formula, space group, theory, result, experiment
PbNiCo3O8 (lead nickel cobalt oxide), C2/m, r²SCAN+U, volume increase of the Li-filled structure relative to the unfilled host -0.9 %; V_avg for Li intercalation 3.92 V; average binding energy of interstitial Li 3.92 eV atom⁻¹; E_hull of the Li-filled phase (that phase excluded from the hull) 62 meV atom⁻¹; average Li intercalation voltage 3.92 V, -
Ge5Sb4I10, P-3m1, r²SCAN+rVV10, formation energy per atom -0.23 eV atom⁻¹, -
RbCuMn3S4 (rubidium copper manganese sulfide), P2/m, r²SCAN, crystallographic density Dx 3.26 g cm⁻³; energy of cohesion 3.89 eV atom⁻¹; N(EF) 0.606 per eV per atom, -
Co2MnAl, Fm-3m, GGA-PBE, magnetic moment per atom 1.00 μB per atom, saturation moment per atom 1.01 μB (bulk)
URu3Si2 (uranium ruthenium silicide), P6/mmm, GGA-PBE, V/N 16.0 A^3/atom, -
Zn8(ClO4)(NO3)15, R3, r²SCAN+rVV10, crystallographic density Dx 2.99 g cm⁻³, -
BaRhSi, P213, r²SCAN+rVV10, crystallographic density Dx 6.17 g cm⁻³; decomposition energy (negative if stable) 98 meV atom⁻¹; energy of cohesion 5.03 eV atom⁻¹; N(EF) 0.78 per eV per atom, -
Pr2Co2SiC, Immm, r²SCAN, V/N 18.1 A^3/atom, "volume 18.31 Å³/atom (296 K, diffraction)"
nickel dioxide, R-3m, r²SCAN+rVV10, magnetic moment per atom 0.00 μB per atom, -
RuReCl6 (ruthenium rhenium chloride), P-31m, r²SCAN, crystallographic density Dx 4.07 g cm⁻³; decomposition energy (negative if stable) 49 meV atom⁻¹; energy of cohesion 3.48 eV atom⁻¹, -
NbVBr2Cl4, C2, r²SCAN+U+rVV10, crystallographic density Dx 3.65 g cm⁻³, -
BeV2O6 (beryllium vanadium oxide), I4/mmm, r²SCAN+U, magnetic moment per atom 0.00 μB per atom, -